According to GFN1-xTB (tight binding), trigonal NbMo₂S₃Se₃ [P3m1] (under biaxial strain of +2.25% in the (0001) plane, other dimensions fixed) (remark: doubtful: it relaxed to a cell whose proportions differ from the given one's by over 8%) has an electronic DOS in a window of about ±0.2 eV centered on the Fermi energy of 0.581 states/eV per atom, an E_strain of 9.091 meV atom⁻¹ and an avg. in-plane stress (+ = tension) of 3.395 GPa.
According to GGA-PBE, antiperovskite Fe₃ZnC has a net spin moment of 0.82 Bohr magnetons per atom.
At the rev-vdW-DF2 level, BiI3-type VBr₃ shows a net spin moment of 0.50 Bohr magnetons per atom.
According to r²SCAN+D3(BJ), tetragonal Bi₂Pd has a theoretical density of 11.86 g cm⁻³, an average nearest-neighbor distance of 2.961 Å, an a-axis length of 3.368 Å, a c of 12.95 Å and a shortest Pd nearest-neighbor distance of 2.961 Å. Experimentally, Bi2Pd (I4/mmm) has a density of 11.87 g/cm³ (β, X-ray density) and a = 3.362, c = 12.983 Å (diffraction).